DFT results

TlSe-type InGaTe2 in I4/mcm (at 2 GPa) was studied in DFT-HSE06, where its calculated band gap equals 0.0 eV.
Within PET-MAD-S 1.6 (machine-learned potential), ScTi2Al4 in #139 (remark: without LO-TO splitting) is found to have a highest optical phonon frequency at Γ of 375 1/cm.
Within rev-vdW-DF2, TiPt3 in #139 is found to have a volume of 15 Å³/atom. Experiment gives TiPt3 (P-3m1) a volume of 14.61 Å³/atom (diffraction).
Sn3Si4C3 in #160 (+2% biaxial strain in the (0001) plane) was studied in DFT-HSE06, where its volume equals 18 Å³/atom.
Within DFT-HSE06, Ca3Cd2P4 in #12 is found to have a volume of 22 Å³/atom.
HfPtSe3Te in #156 was studied in rVV10, where its calculated band gap equals 0.0 eV.
Ca2LaNbO6 in #146 was studied in DFT (LDA), where its formation energy per atom equals -3.4 eV per atom.
Ac4Se3SBr4 in #121 was studied in DFT-r2SCAN, where its hole effective mass mh* harmonically averaged over directions equals 0.790 m₀, its highest Γ-point phonon frequency of the simulation cell equals 226.5 1/cm and its enthalpy of mixing ΔH_mix from the P4/nmm end members AcSBr and AcSeBr equals 3.608 meV per atom.
Within DFT-HSE06, Na3AsS4 in #31 is found to have a calculated band gap of 3.4 eV.
SrMg2AuGa in #107 was studied in M06-SX, where its DOS within ~0.2 eV of EF equals 0.428 states/eV per atom.
Within DFT-r2SCAN, L21 MnFe2Ga in #225 (remark: not the ground state; without LO-TO splitting) is found to have a highest optical phonon frequency at Γ of 276 1/cm.
Within DFT-HSE06, AgZn2InSe4 in #121 is found to have a calculated Eg^dir of 1.482 eV and a hole effective mass mh* harmonically averaged over directions of 0.278 m₀.
Within mBEEF, VMg3Se4 in #215 is found to have a DOS within ~0.2 eV of EF of 0.803 states/eV per atom, an electron spin polarization in an energy window around EF of 100 % and a largest atomic spin magnetic moment of 2.544 Bohr magnetons.
AuAl in #129 was studied in LDA (VWN), where its DOS within ~0.4 eV of EF equals 0.278 states/eV per atom.
LiLaPtSn in #216 was studied in DFT-PBEsol, where its volume equals 20 Å³/atom.
4H-ZnS in P63mc (+2.4% uniaxial strain along [11-20], other dimensions held) was studied in DFT-PBEsol, where its E_strained − E_unstrained equals 4.271 meV per atom and its uniaxial tensile stress (negative in compression) equals 2.918 GPa.
Within DFT-r2SCAN, ScPt5Al2 in #139 (remark: without LO-TO splitting) is found to have a highest optical phonon frequency at Γ of 362 1/cm.
ZrFe4Pd in #216 was studied in WC, where its net spin moment equals 1.4 μB per atom.
SrCaCd4O6 in #5 was studied in DFT-HSE06, where its formation energy per atom equals -1.7 eV per atom.
Within PET-MAD-S 1.6+D3(BJ) (machine-learned potential), Mg3V2O8 in #64 (+0.5% biaxial strain in the (001) plane) is found to have a volume of 11 Å³/atom.
Within OFR2, Zr3AuZn2 in #123 is found to have a calculated band gap of 0.0 eV.
GaAlTe2Se in #36 was studied in HSE06+D3(BJ), where its formation energy per atom equals -0.6 eV per atom.
Within DFT-HSE06, NaCu2 in #227 is found to have a Poisson's ratio from the Hill-averaged bulk and shear moduli of 0.269, an isotropic aggregate VP of 4.268 km/s, a S-wave velocity of the polycrystalline material of 2.398 km/s and a Debye characteristic temperature from elastic data of 314.6 K.
Within r²SCAN+SOC, CaCd5 in P6/mmm (remark: doubtful: it includes the strain energy of another functional's geometry) is found to have a formation energy per atom of -0.2 eV per atom.